Calculated properties

crystal  space group  system  functional  volume [A^3/atom]  observed
orthorhombic Ba2HfOS3  Immm  +1% biaxial strain in the (001) plane  DFT-r2SCAN  24  -
orthorhombic PtSiCSn  Pmm2  -  DFT-PBEsol  17  -
trigonal Co2N  P-31m  -  DFT-r2SCAN  9  Co2N (Pnnm): volume = 9.52 Å³/atom (diffraction)
wurtzite-stannite Ag2HgSnSe4  -  +1% uniaxial strain along [001]  DFT-PBEsol  27  unstrained Ag2HgSnSe4 (Pmn21): volume = 27.13 Å³/atom (diffraction)
orthorhombic BaSrRhH5  Imm2  -2.4% uniaxial strain along [100]  DFT-r2SCAN  15  -
tetragonal Cs2UO4  I4/mmm  -  PET-MAD-S 1.6+D3(BJ) (machine-learned potential)  20  -
orthorhombic La4PtCu2Pd  Pmm2  -  DFT-HSE06  26  -
monoclinic Ta2Nb7  C2/m  at 4 GPa  DFT-HSE06  18  -
In2NSb  R3m  -  vdW-DF-cx  24  -
B2 ZnZr  -  -  DFT-r2SCAN  18  volume = 18.56 Å³/atom (diffraction)
FePt2Ni  P4/mmm  -1.5% biaxial strain in the (001) plane  DFT-r2SCAN  13  -
tetragonal Mn3Ag2  I4/mmm  -  DFT-r2SCAN  16  -